First-principles data

Q: What does r2SCAN+rVV10 give for C6H15ClN2O [P2_1, #4]?
A: The mean electron effective mass is 11.00 m_e.

Q: What does DFT (r2SCAN) give for Nb2Ni2Sn [P42/mnm]?
A: The resistivity times mean free path along worst axis is 30.1 ×10⁻¹⁶ Ω m² and the spin polarisation of current is 7 %.

Q: What does r2SCAN+U give for GaGeMoO6 [P4_2nm, #102]?
A: The field gradient Vzz (Ga) is 2.62 ×10²¹ V/m², the field gradient's asymmetry (Ga) is 0.54, the quadrupole coupling size (Ga) is 10.8 MHz, the highest NQR line (Ga) is 5.68 MHz, the field gradient Vzz (Ge) is 2.71 ×10²¹ V/m² and the field gradient's asymmetry (Ge) is 0.41.

Task: estimate the hybrid DFT (HSE06) result for GeP [R-3m, #166].
Answer: theoretical least direct gap 1.52 eV, theoretical band gap with spin-orbit coupling 0.25 eV and theoretical least direct gap with spin-orbit coupling 1.52 eV
Experimentally, GeP (C2/m) has a band gap of 0.9 eV.